Calculated properties

MgCdS2 (No. 160), -3% biaxial strain parallel to (10-10); GGA-PBE; volume: 24.1 Å³ per atom
SnPbGe2 (No. 160); PW91; calculated band gap: 0.00 eV
TiCo2PdSi8 (No. 123); GGA-PBE; formation energy: -0.36 eV per atom
alpha-Ta2C (P-3m1), -1% biaxial strain in the (0001) plane; PET-MAD-S 1.6 (machine-learned potential); lowest optical phonon at the zone centre (negative if imaginary): 112.5 cm⁻¹
zincblende germanium carbide (No. 216), -2% biaxial strain parallel to (001); MACE-MPA-0 (machine-learned potential); energy relative to the unstrained cell: 9.147 meV/atom; mean in-plane stress, positive in tension: -6.018 GPa
La2ScAl3O9 (No. 65); r²SCAN; formation energy: -3.42 eV per atom
Ga3Al3N4As2 (No. 25), -1% uniaxial deformation along [010]; r²SCAN; lattice constant a: 3.422 Å; lattice constant b: 3.429 Å; lattice constant c: 14.41 Å; density: 4.870 g/cm³; mean distance to the nearest neighbour: 2.030 Å; shortest distance from As to its first shell of neighbours: 2.333 Å
TaMo2CN2 (No. 38); LDA; calculated band gap: 0.00 eV
HfGe5N8 (No. 82); LAK; calculated smallest direct gap: 2.251 eV
MgZn5O6 (No. 8); GGA-PBEsol; hole mass (harmonic mean over directions): 0.578 m_e
Mg2GeSiN4 (No. 7), external pressure of 2.5 GPa; GGA-PBEsol; volume: 11.0 Å³ per atom
YAl4BN6 (No. 156); GGA-PBEsol; density: 3.741 g/cm³; mean distance to the nearest neighbour: 1.839 Å; lattice constant a: 3.121 Å; lattice constant c: 15.35 Å; mean distance from the Y site to its 4 nearest neighbours: 2.142 Å
SnGe3Se4 (C2/m); GGA-PBEsol; volume: 22.6 Å³ per atom
thortveitite-type indium digermanate (No. 12), +3% biaxial strain parallel to (001); HSE06@PBE; calculated smallest direct gap: 3.473 eV [measured: unstrained In2Ge2O7 (C2/m): band gap = 4.43 eV]
rock-salt ZnO (Fm-3m), -1% biaxial strain in the (001) plane; GGA-PBEsol; volume: 9.7 Å³ per atom [measured: unstrained ZnO (P63mc): volume = 11.90 Å³/atom (298 K, diffraction)]
CoAgAl2 (No. 123), ferromagnetic; GGA-PBEsol; density of states within about 0.4 eV of the Fermi level: 0.380 states/eV per atom; spin polarisation near the Fermi level: 0.48 %; largest spin moment on one atom: 0.503 μB